Calculated properties

compound	space group	system	functional	remark	result	experimental value
Ti8Mo2NiPt	I4/mmm	+1.5% biaxial strain in the (100) plane	AM05	-	density of states within about 0.4 eV of the Fermi level 1.295 states/eV per atom	-
Ag₂Br₆Pd	P3̄1m, No. 162	-	GW (G0W0@HSE06)	-	computed band gap 0.9 eV	-
PdZn₂	P3̄m1, No. 164	-	GGA-PBEsol	-	density of states within about 0.2 eV of the Fermi level 0.343 states/eV per atom; mean Fermi velocity 8.547 10⁵ m/s	-
ordered Mg₀.₅Zn₀.₅Te	I4̄2d, No. 122	+1% biaxial strain in the (110) plane	HSE	-	lowest optical phonon at the zone centre (negative if imaginary) 58.33 cm⁻¹	-
KH₃N₃C₃O₃Cl	R3m, No. 160	-	r²SCAN	doubtful	hole mass (harmonic mean over directions) 7.318 m_e	-
AcLaS₂Se₂Tl₂	P2/m, No. 10	-	GGA-PBEsol	without LO-TO splitting	highest zone-center phonon 223 cm-1	-
Sn2SeS	Pm	-	HSE	doubtful: it includes the strain energy of another functional's geometry	energy of mixing from SnS and SnSe in the P21/m structure 4.518 meV/atom	-
cotunnite-type calcium difluoride	-	-	GGA-PBEsol	without LO-TO splitting	highest zone-center phonon 418 cm-1	CaF2 (fluorite, Fm-3m): highest zone-centre phonon 323 cm⁻¹ (single crystal, 300 K, Raman spectroscopy)
germanium (Ge)	P4₃2₁2, No. 96	-	HSE	-	computed smallest direct gap 0.964 eV	-
BaIr₂Sn₂	I4/mmm, No. 139	-	SevenNet-l3i5 (machine-learned potential)	without LO-TO splitting	highest zone-center phonon 191 cm-1	-
AuCd	R3̄m, No. 166	on the lattice of AuAg	HSE	-	density of states within about 0.2 eV of the Fermi level 0.236 states/eV per atom; mean Fermi velocity 14.60 10⁵ m/s	-
In3GaTeS3	Pm	+1.5% biaxial strain in the (001) plane	HSE	-	computed smallest direct gap 2.079 eV	-
Ni₂Si₄TiV	P4/mmm, No. 123	-	HSE	-	density of states within about 0.2 eV of the Fermi level 0.340 states/eV per atom; spin polarisation near the Fermi level -4.93 %; largest spin moment on one atom 1.228 μB	-
MnGa4	Im-3m	+2% biaxial strain in the (001) plane, other dimensions held	PBEsol+DMFT	-	largest lasting moment of a d shell in the paramagnet 0.749 μB; largest instantaneous moment of a d shell 2.054 μB; mass enhancement of the quasiparticles 1.776	-
spinel magnesium orthogermanate	-	-2% biaxial strain in the (001) plane	LDA	-	computed band gap 3.6 eV	Mg2GeO4 (spinel, Fd-3m): optical gap 5.1 eV (film, spectroscopic ellipsometry)
KLaSTe	R3m, No. 160	-	GGA-PBEsol	-	bulk modulus 33 GPa	-